Simulation summary

formula; space group; system; experiment; functional; remark; result
BaSr2Zr3O9; P-3m1; keeping the BaSr2Ti3O9 lattice; -; r2SCAN; doubtful; orientationally averaged effective hole mass (harmonic average) 0.579 mₑ
8H-ZnS; P63mc; -; band gap = 3.83 eV (8H); HSE03; -; calculated band gap Eg 3.05 eV
hexagonal close-packed Ni; -; -; "a = 2.495, c = 4.088 Å (α, hcp, 298 K); Ni (Fm-3m): density = 8.902 g/cm³ (at STP)"; PBE; -; "crystal density 8.923 g/cm3; mean nearest-neighbour (NN) spacing 2.485 Å; a 2.485 Å; c-axis length 4.085 Å; average nearest-neighbor distance at the 12-coordinate Ni site 2.490 Å"
PtNi; Pmmn; -; Ni0.5Pt0.5 (alloy, Fm-3m): saturation moment per atom = 0.22 μB (average moment per atom); PBE; -; total magnetic moment per atom 0.55 Bohr magnetons per atom
zinc blende SiGe; F-43m; -; Si0.5Ge0.5 (alloy, amorphous): optical gap = 1.43 eV (film, hydrogenated a-Si,Ge:H, about 50 at.% Ge, magnetron sputtered, Tauc plot); WC; -; calculated band gap Eg 0.57 eV
CoNi3Si8; Imma; -; -; GFN1-xTB (tight binding); -; volume 14.9 Å3/atom
MnIrIn2; Fm-3m; at 3 GPa; -; TPSS; -; "mean Fermi velocity ⟨vF⟩ 4.936 10⁵ m/s; highest spin magnetic moment among all atomic sites 3.663 Bohr magnetons"
SnLa2TiO6; R-3; -; -; r²SCAN0; -; calculated minimum direct band gap 3.179 eV
Ga2B3N4As; R3m; -; -; PBE+D3; doubtful: it includes the strain energy of another functional's geometry; formation energy from the elements -0.54 eV per atom
Na2TaNbO6; R3; -; -; PBE; doubtful; orientationally averaged effective hole mass (harmonic average) 2.580 mₑ
SnGeO4; Cmmm; -; -; GLLB-SC; -; calculated band gap Eg 2.88 eV
Sb; Fm-3m; -; volume = 24.49 Å³/atom (diffraction); r²SCAN+rVV10; -; volume 26.8 Å3/atom